crystal & space group & system & expt. & method & remark & theoretical least direct gap [eV] \\
\hline
KDP-type AsH6NO4 & - & - & - & r2SCAN+D3 & - & 5.22 \\
TlBiTe2 & R-3m & - & - & rVV10 & - & 0.35 \\
orthorhombic Ag11KO16V4 & Pbca, orthorhombic & using the r²SCAN-relaxed structure & - & G₀W₀@r2SCAN & - & 2.12 \\
monoclinic P2S6Sn2 & Pc, monoclinic & using the r²SCAN-relaxed structure & - & DD-r2SCANH with spin-orbit coupling & - & 3.22 \\
monoclinic ordered Ba0.6Sr0.4TiO3 & C2/m, monoclinic & - & Ba0.6Sr0.4TiO3 (alloy, Pm-3m): smallest direct gap 3.55 eV (film, optical transmission) & HSE06+D3 & - & 3.49 \\
tetragonal Cs2PdSe8 & I41/acd, tetragonal & - & - & r2SCANh & - & 2.07 \\
SbTeI & C2/m & on the r2SCAN+rVV10 structure & - & PBE0 & - & 2.18 \\
defect chalcopyrite HgIn2Te4 & I-4, tetragonal & using the r2SCAN-rVV10 relaxed structure & band gap 0.86 eV (defect chalcopyrite (uncertain), 298 K) & r2SCAN0 & - & 2.12 \\
orthorhombic Ba2InSe5Sm & Cmc21, orthorhombic & using the r2SCAN-rVV10 relaxed structure & - & G₀W₀@r2SCAN & 4f levels left out & 2.43 \\
hydroxyl topaz (Al2H2O6Si) & Pnma, orthorhombic & - & - & DFT-HSE06 & - & 7.50 \\
rutile CoF2 & - & - & - & DFT-r2SCAN & - & 1.83 \\
Cs2NaBiCl6 & Fm-3m & on the r2SCAN+rVV10 structure & - & PBE0 & - & 5.58 \\